Calculations on Hf2Si3C5 [R3m] with rev-vdW-DF2 yield a calculated band gap E<sub>g</sub> of 0.00 eV. With RPBE, we obtain for titanium tantalum carbide (TiTaC<sub>2</sub>) [#166] (cell parameters taken from HfTaC<sub>2</sub>) a calculated band gap E<sub>g</sub> of 0.00 eV. Calculations on CrSi2-type HfSn<sub>2</sub> (biaxially strained by -1.2% in the (0001) plane) with r²SCAN+SOC yield a calculated band gap E<sub>g</sub> of 0.00 eV. Calculations on FeCoNi [Imm2] (+3% biaxial strain in the (001) plane, other dimensions held) with LDA yield a calculated band gap E<sub>g</sub> of 0.00 eV. With PBEsol, we obtain for titanium oxide (TiO<sub>2</sub>) [#136] (cell parameters taken from HfO<sub>2</sub>) a calculated band gap E<sub>g</sub> of 1.54 eV. In the lab, unstrained TiO2 (rutile, P42/mnm) shows a band gap of 3.02 eV. Calculations on Sc3InN4 [Pm-3m] with HSEsol yield a calculated band gap E<sub>g</sub> of 1.45 eV. Calculations on YGaN2 [P-4m2] with PBE0 yield a calculated band gap E<sub>g</sub> of 2.26 eV. With HSE06@PBE, we obtain for Ga<sub>2</sub>BP<sub>3</sub> [#156] a calculated band gap E<sub>g</sub> of 1.58 eV. With SCAN, we obtain for W<sub>2</sub>S<sub>3</sub>Se [#31] a calculated band gap E<sub>g</sub> of 1.03 eV. With r2SCAN, we obtain for magnesium zinc oxide (MgZnO<sub>2</sub>) [#31] a calculated band gap E<sub>g</sub> of 2.39 eV. In experiments on MgZnO2 (alloy, P63mc), the band gap is 4.5 eV (film). Calculations on PbSiCSn [Pmm2] (-1% uniaxial strain along [010]) with r²SCAN+rVV10 yield a calculated band gap E<sub>g</sub> of 0.00 eV. Calculations on SnGeO<sub>4</sub> [#150] (at 0.5 GPa) with HSE06@PBE yield a calculated band gap E<sub>g</sub> of 3.98 eV.